First-principles data

| Compound | Symmetry | System | Theory | Remark | Result | experiment |
|---|---|---|---|---|---|---|
| Rb4IBr3 | No. 221 | - | PET-OMAD-S (machine-learned potential) | - | isotropic shear modulus μ (Hill approximation) 6.46 GPa; E_Hill 16.67 GPa; highest phonon frequency at q = 0 for the cell used in the calculation 104.5 cm^-1; energy relative to the composition-weighted average of RbI and RbBr in their Fm-3m forms 12.39 meV/atom; Voigt-Reuss-Hill Poisson ratio ν_VRH 0.290; isotropic aggregate VP 2.511 km/s | - |
| aluminum orthophosphate | No. 82 | pressurized to 12 GPa | PBEsol | without LO-TO splitting | highest Γ-point phonon frequency 1075 cm^-1 | - |
| 2H-tin(IV) sulfide | - | -2% (0001) biaxial strain | GW (G0W0@PBE) | - | computed lowest direct band-gap energy E_dir 2.643 eV | unstrained SnS2 (CdI2 type, P-3m1): smallest direct gap 2.88 eV (single crystal, forbidden direct transitions, optical absorption) |
| B3 beryllium telluride | - | (001) plane strained biaxially by +2.25%, remaining dimensions unchanged | PBE | - | average high-frequency dielectric constant 7.459; static refractive index n(0) averaged over directions 2.731; birefringence (ne − no) -0.027 | unstrained BeTe (F-43m): refractive index 2.65 (at 589 nm); unstrained BeTe (zinc blende, F-43m): electronic permittivity 7 (298 K, infrared reflection) |
| Ti2AlN | No. 194 | +1% (0001) biaxial strain | PBEsol | - | density of states within about 0.2 eV of the Fermi energy 0.468 states/eV per atom; strain energy per atom 2.635 meV/atom; mean in-plane stress (negative in compression) 3.330 GPa | - |
| rock-salt HfN | Fm-3m | - | LDA | - | density of states within about 0.4 eV of the Fermi energy 0.295 states/eV per atom | - |
| LiPbF3 | No. 221 | - | LDA | - | mean atomic volume 11.0 Å3/atom | - |
| rock-salt NaF | Fm-3m | - | PBEsol | without LO-TO splitting | highest Γ-point phonon frequency 248 cm^-1 | highest zone-centre phonon 250.5 cm⁻¹ |
| D022 TiAl3 | I4/mmm | at 3 GPa | PBEsol | - | density of states within about 0.2 eV of the Fermi energy 0.422 states/eV per atom; average vF 4.687 10⁵ m/s; isotropic shear modulus μ (Hill approximation) 98.50 GPa; E_Hill 233.5 GPa; c11 217.9 GPa; c12 101.5 GPa | TiAl3 (tI8, I4/mmm) at ambient pressure: shear modulus 93 GPa (polycrystal, average of single-crystal constants); TiAl3 (tetragonal, I4/mmm) at ambient pressure: C11 217.7 GPa (single crystal), C12 57.7 GPa (single crystal); TiAl3 (I4/mmm) at ambient pressure: Young's modulus 215 GPa |
| Rb6Te2Se | Immm | - | LDA | - | computed bandgap 1.76 eV | - |
| AlB2-type yttrium diboride | No. 191 | - | MACE-MPA-0 (machine-learned potential) | - | mean atomic volume 11.9 Å3/atom | volume 11.98 Å³/atom (diffraction) |
| Al3P2As | No. 156 | - | PBEsol | without LO-TO splitting | highest Γ-point phonon frequency 434 cm^-1 | - |
| InSc2N3 | No. 156 | - | PET-OMat-S (machine-learned potential) | - | orientation-averaged phonon thermal conductivity at 300 K 47.21 W/(m·K); lattice contribution to the thermal conductivity normal to the c axis at 300 K 58.61 W/(m·K); κph ∥ c at 300 K 24.42 W/(m·K); lattice thermal conductivity (κxx + κyy + κzz)/3 at 300 K with one isotope per element 47.35 W/(m·K) | - |
| TaNb2 | No. 227 | - | r²SCAN | - | E_f 0.11 eV/atom | - |
| zinc-blende ZnS | F-43m | +1% uniaxial strain along [111] | GLLB-SC | - | computed bandgap 3.68 eV | unstrained ZnS (zincblende, F-43m): band gap 3.68 eV (300 K) |
| TaTiNbN3 | No. 107 | keeping the HfTiNbN3 lattice | PW91 | - | computed bandgap 0.00 eV | - |